Q: What does GGA-PBEsol give for Ga4NAs3 (Amm2) (remark: without LO-TO splitting)?
A: The maximum zone-center phonon frequency (no LO-TO splitting) is 479 cm⁻¹.

Q: What does BEEF-vdW give for Sc2CdIn (No. 225) (remark: without LO-TO splitting)?
A: The maximum zone-center phonon frequency (no LO-TO splitting) is 185 cm⁻¹.

Q: What does HISS give for Cd3ZnS2Se2 (No. 160) (remark: without LO-TO splitting)?
A: The maximum zone-center phonon frequency (no LO-TO splitting) is 326 cm⁻¹.

Task: estimate the vdW-DF-cx result for copper(II) oxide (No. 131) (remark: without LO-TO splitting).
Answer: maximum zone-center phonon frequency (no LO-TO splitting) 536 cm⁻¹
When CuO (monoclinic (tenorite), C2/c) is measured, the highest zone-centre phonon is 625 cm⁻¹ (powder, 300 K, Raman spectroscopy).